DFT results

DFT (PBEsol) gives PtInTl (space group F-43m, cubic) an elastic constant C44 of 21.80 GPa, a Poisson's ratio (Hill) of 0.378, a polycrystalline longitudinal sound velocity of 3.042 km s⁻¹, a S-wave velocity of the polycrystalline material of 1.349 km s⁻¹ and a Debye temperature derived from elastic moduli of 160.1 K.

DFT-LDA gives GeSSe (space group P3m1, trigonal) a lowest zone-center optical phonon frequency (negative if imaginary) of 128.6 1/cm.

DFT (PBE) gives a two-dimensional crystal of iron thiophosphate (FePS3) a work function φ of 5.2 eV.

vdW-DF predicts that BaCuP (space group P6_3/mmc, hexagonal) (-0.5% uniaxial strain parallel to [0001]) has a density of states within about 0.2 eV of the Fermi energy of 0.055 states/eV per atom, a strain energy of 0.077 meV/atom and a uniaxial stress (+ tensile, − compressive) of -0.383 GPa.

DFT (PBEsol) predicts that Sr2SnRuO6 (space group I4/m, tetragonal) has a density of states within about 0.2 eV of the Fermi energy of 0.494 states/eV per atom, a spin polarization near E_F of -99.56 % and a largest on-site spin moment of 1.376 μ_B.

PET-MAD-S 1.6 (machine-learned potential) predicts that Ge3Si3N8 (space group R3) has a VRH shear modulus G of 133.1 GPa, a VRH-averaged elastic modulus E of 337.8 GPa, an elastic constant C11 of 458.3 GPa, an elastic constant C12 of 153.7 GPa, an elastic constant C13 of 117.0 GPa and an elastic constant C33 of 503.7 GPa.

DFT-LDA gives a two-dimensional crystal of NiSnO2Cl2 (uniaxial ε = +0.75% along the shortest lattice translation) (remark: doubtful) a work function φ of 4.7 eV.

In the lab, NdPO4 (P21/c) shows a volume of 12.14 Å³/atom (diffraction). PET-OMat-S (machine-learned potential) gives NdPO4 (space group P6222) a mean atomic volume of 16 Å³ per atom.

MS2 gives a two-dimensional crystal of PtSSe (isotropic in-plane strain of -2%) (remark: doubtful) an IP of 6.4 eV.

PBEsol+U predicts that Hf3ZrO8 (space group P-43m, cubic) has a calculated E_g of 4.3 eV.

In experiments on NaNbO3 (Pbcm), the volume is 11.88 Å³/atom (diffraction). DFT (PBE) gives tetragonal NaNbO3 (space group P4/mbm) a mean atomic volume of 12 Å³ per atom.

DFT (PBE) predicts that SnGe4S5 (space group I4/mmm, tetragonal) has a formation energy of -0.2 eV atom⁻¹.

MACE-MPA-0 (machine-learned potential) gives Mg2PCl (space group R3m, rhombohedral) (+2.4% (0001) biaxial strain) (remark: without LO-TO splitting) an ω_max(Γ) of 366 1/cm.

revPBE gives ZnAg3 (space group Cmmm) a lowest zone-center optical phonon frequency (negative if imaginary) of 43.86 1/cm.

PET-OMat-S (machine-learned potential) predicts that TiW2NbSi4 (space group Pmm2) (+2.4% uniaxial strain along [100]) has a mean atomic volume of 15 Å³ per atom.

DFT-LDA predicts that V2SSe2 (space group P-3m1, trigonal) (pressurized to 2 GPa) (remark: doubtful: the run may have ended in a false, metastable or unconverged electronic or spin state) has a density of states within about 0.2 eV of the Fermi energy of 1.238 states/eV per atom, a spin polarization near E_F of -0.54 % and a largest on-site spin moment of 0.619 μ_B.

PBE+U predicts that AgHgVF6 (space group P-31c, trigonal) has a largest on-site spin moment of 1.890 μ_B.

rev-vdW-DF2 predicts that Sn2Cd2SeTe3 (space group Pm, monoclinic) (using the Sn2Ge2SeTe3 cell parameters) has a calculated E_g of 0.0 eV.

r2SCAN meta-GGA gives MgScGaO4 (space group R3m) (+3% biaxial strain in the (0001) plane, other dimensions held) a ⟨d_NN⟩ of 2.003 Å, a minimum distance from Ga to its nearest neighbors of 1.930 Å and a largest Ga–ligand distance in the first coordination shell of 1.967 Å.

DFT (PBEsol) predicts that aluminum orthoniobate (AlNbO4) (space group Pbcn, orthorhombic) (-1.2% (001) biaxial strain) (remark: doubtful) has a directionally averaged hole effective mass (harmonic mean) of 1.450 m₀.

DFT-LDA gives Ga3AlSb4 (space group Amm2, orthorhombic) an a of 4.302 Å, a cell parameter along the b axis of 8.597 Å, a c lattice constant of 12.13 Å, a crystallographic density D_x of 5.353 g/cm3, a ⟨d_NN⟩ of 2.627 Å and a minimum distance from Ga to its nearest neighbors of 2.622 Å.

BLYP gives Ga2Al3N2As3 (space group Cm, monoclinic) a mean atomic volume of 19 Å³ per atom.

PET-OMat-S (machine-learned potential) predicts that W3Mo5 (space group Cmm2, orthorhombic) has a mean atomic volume of 16 Å³ per atom.

GFN1-xTB (tight binding) gives Ga6P5As (space group R3, rhombohedral) a mean atomic volume of 23 Å³ per atom.